Q: What does HSE06+D3 give for Zn2CdSe3 in P2_1/m?
A: The calculated direct gap Eg,dir is 2.173 eV.

Q: What does hybrid DFT (HSE06) give for Pt3O4(111) surface in Pm-3n (d_slab = 4.8 Å) (remark: doubtful)?
A: The calculated direct gap Eg,dir is 0.350 eV.

Q: What does DFT-PBEsol give for SnZrO4(100) surface in I-4m2 (d_slab = 5.9 Å)?
A: The calculated direct gap Eg,dir is 2.452 eV.

Q: What does hybrid DFT (HSE06) give for Ba4SbTe2Br(100) surface in I4/mmm (d_slab = 13.8 Å)?
A: The calculated direct gap Eg,dir is 1.338 eV.

Q: What does hybrid DFT (HSE06) give for the (010) surface of Cd4HgSeTe4 in Cm (6.8 Å film)?
A: The calculated direct gap Eg,dir is 1.998 eV.

Task: estimate the DFT-PBEsol result for HgAgRbTe2(100) surface in C2/m (d_slab = 13.7 Å).
Answer: calculated direct gap Eg,dir 0.386 eV

Q: What does hybrid DFT (HSE06) give for CeCs2Cl6 in P-3m1?
A: The calculated direct gap Eg,dir is 3.381 eV.

Q: What does vdW-DF3-opt1 give for a slab cut parallel to the (11-20) plane of BeRb4P2 (roughly 9 angstroms thick, using the ordered phase's crystallographic axes)?
A: The calculated direct gap Eg,dir is 0.195 eV.

Q: What does HSE06@PBE give for Ge2SSe in Pmc2_1?
A: The calculated direct gap Eg,dir is 1.683 eV.
Experiment gives Ge2SSe (alloy, Pnma) a smallest direct gap of 1.38 eV (polarised absorption and photoreflectance).

Task: estimate the TASK result for Cd2MgSSe2(010) surface in Cmc2_1 (d_slab = 7.3 Å).
Answer: calculated direct gap Eg,dir 3.313 eV

Task: estimate the HISS result for PdK2S2(100) surface in Immm (d_slab = 10.8 Å).
Answer: calculated direct gap Eg,dir 1.561 eV

Q: What does hybrid DFT (HSE06) give for CoAgK2H6 in P-3m1?
A: The calculated direct gap Eg,dir is 3.392 eV and the direction-averaged hole mass mh (harmonic mean) is 1.413 m_0.

Task: estimate the hybrid DFT (HSE06) result for CdSrBaAs2(100) surface in Cmc2_1 (d_slab = 6.7 Å).
Answer: calculated direct gap Eg,dir 0.993 eV

Task: estimate the HISS+SOC result for a two-dimensional crystal of TiSe2 in R-3m (1 ML) (remark: doubtful).
Answer: calculated direct gap Eg,dir 0.672 eV
Experimentally, TiSe2 (P-3c1) has a band gap of 0.11 eV (film, 2 layers, 10 K, ARPES).

Q: What does hybrid DFT (HSE06) give for hexagonal LaH3O3?
A: The calculated direct gap Eg,dir is 5.371 eV.

Q: What does HSE06+D3 give for SnSSe in P2/m?
A: The calculated direct gap Eg,dir is 1.816 eV.